## double perovskite TaAlCa$_2$O$_6$(010) slab, d$_{slab}$ = 8.1 Å
mTASK results
calculated band gap: 4.63 eV

## AgTeI in C2/m
HSE06 hybrid DFT results
calculated band gap: 1.01 eV

## In$_2$IrCa in Cmcm
GAM results
calculated band gap: 0.00 eV

## NbO-type WN(110) slab, d$_{slab}$ = 9.6 Å
r²SCAN+SOC results
calculated band gap: 0.00 eV

## SnAlMg$_4$(101) slab in P4/mmm, d$_{slab}$ = 3.9 Å
HSE06 hybrid DFT results
calculated band gap: 0.00 eV

## LaRu2GeSi in I4mm, (100) surface, 8.5 Å film
HSE06 hybrid DFT results
calculated band gap: 0.00 eV

## Co$_3$Si$_4$ in C2/m
HSE06 hybrid DFT results
calculated band gap: 0.00 eV

## orthorhombic NiSi(001) slab in Pnma, d$_{slab}$ = 13.8 Å
DFT-LDA results
calculated band gap: 0.00 eV
lab value: bulk NiSi (Pnma): band gap 0 eV (a metal, no gap)

## GaAlBe$_2$Si$_2$N$_6$ in P1
DD-r²SCANH results
calculated band gap: 6.84 eV

## NiZrSi(001) slab in P4/nmm, d$_{slab}$ = 19.0 Å
HSE06 hybrid DFT results
calculated band gap: 0.00 eV

## Nb5Ge in Cmmm, (010) surface, 6.8 Å film
HSE06 hybrid DFT results
calculated band gap: 0.00 eV

## ZnCuLaMg(110) slab in F-43m, d$_{slab}$ = 9.7 Å
r2SCAN meta-GGA results
calculated band gap: 0.00 eV

## TaIr2Cu in I4/mmm
HSE06 hybrid DFT results
calculated band gap: 0.00 eV

## CoCs$_3$H$_6$ in Fm-3m
HSE06 hybrid DFT results
calculated band gap: 4.11 eV

## La6IrCo in P-1
SG4 results
calculated band gap: 0.00 eV

## GaIn$_2$Ag$_3$Se$_6$ in C2/m
r2SCAN meta-GGA results
calculated band gap: 0.00 eV

## PbCl$_2$, (001)-oriented film, with a thickness of about 9 Å
GGA-PBEsol results
calculated band gap: 3.32 eV

## Al$_2$Ga$_3$As$_5$(100) slab in I-4m2, d$_{slab}$ = 4.0 Å
HSE03 results
calculated band gap: 2.27 eV
lab value: Al0.40Ga0.60As (alloy, F-43m): band gap 1.92 eV (film, 296 K, band-edge photoluminescence peak energy, composition by AES)

## Al$_5$CoRh$_4$(110) slab in P4/mmm, d$_{slab}$ = 8.3 Å
HISS results
calculated band gap: 0.00 eV

## GaZn$_2$Y(10-10) slab in P6$_3$/mmc, d$_{slab}$ = 11.1 Å
HSE06 hybrid DFT results
calculated band gap: 0.00 eV

## GaAl$_3$PAs$_2$Sb in P1
PBE0 results
calculated band gap: 2.31 eV

## Y$_4$P$_3$Bi in Pm-3m
N12-SX results
calculated band gap: 0.00 eV

## Fe$_4$Ge(110) slab in I4/m, d$_{slab}$ = 8.7 Å
HSE06 hybrid DFT results
calculated band gap: 0.00 eV

## La$_2$Si$_2$O$_7$(110) slab in C2/m, d$_{slab}$ = 11.4 Å
HISS results
calculated band gap: 6.06 eV

## ZnAs2 in P43212, (100) surface, 8.0 Å film
HSE06 hybrid DFT results
calculated band gap: 0.70 eV
lab value: bulk ZnAs2 (P21/c): band gap 0.92 eV

## La3Pt2NiSn3, (10-10) film, about 13 Å thick (on the ordered crystal's own axes), with Y for the outermost La
r2SCAN meta-GGA results
calculated band gap: 0.00 eV

## Pd$_2$La$_2$Ge in P4/mbm
rev-vdW-DF2 results
calculated band gap: 0.00 eV

## KNa2Sb, (110) film, about 8 Å thick, with Ag for the outermost Na
N12 results
calculated band gap: 0.00 eV

## YIrSn in Pnma, (001) surface, 11.9 Å film
HSE12s results
calculated band gap: 0.00 eV

## BaAgBiS3 in No. 11
GW (G₀W₀@r²SCAN) results
calculated band gap: 1.85 eV

## PdYMg, (001)-oriented film, thickness: approx. 13 Å, indexing: ordered cell, substitution: La for outermost Y
GGA-PBEsol results
calculated band gap: 0.00 eV

## Bi$_8$AuNi$_3$ in R-3
GGA-PBEsol results
calculated band gap: 0.00 eV